Computed values

compound  symmetry  system  method  remark  result  experimental value
TaW3N4  P-3m1  -  r2SCAN  doubtful: it includes the strain energy of another functional's geometry  formation energy -0.49 eV per atom  -
Fe5 Mn3  Im-3m, #229  -  SCAN  -  density of states within about 0.2 eV of the Fermi level 0.930 states/eV per atom; spin polarisation near the Fermi level 40.29 %; largest spin moment on one atom 2.340 μB  -
C54 TiSi2  -  at 4.5 GPa  PW91  -  volume 13.8 Å³ per atom  TiSi2 (Fddd) at ambient pressure: volume = 14.14 Å³/atom (diffraction)
Cu1 Fe1  P-6m2, #187  ε_biax = -3% in the (10-10) plane, all other strains zero  EAM (force field)  -  energy relative to the unstrained cell 21.35 meV/atom; mean in-plane stress, positive in tension -10.16 GPa  -
H2 K1 Na1  P4/mmm, #123  +3% shear, axes [110] and [001]  PET-OMat-S (machine-learned potential)  without LO-TO splitting  highest zone-center phonon 796 cm⁻¹  -
wurtzite CuCl  P6_3mc, #186  -  r2SCAN+D3(BJ)  -  electron effective mass 0.27 electron masses  CuCl (F-43m): electron mass = 0.5 m_e (quoted handbook value)
Be3InPBi2  P-6m2  -  rSCAN  -  density of states within about 0.2 eV of the Fermi level 0.342 states/eV per atom  -
Cd4 S1 Se1 Te2  P3m1, #156  -  r2SCAN  -  volume 31.1 Å³ per atom  -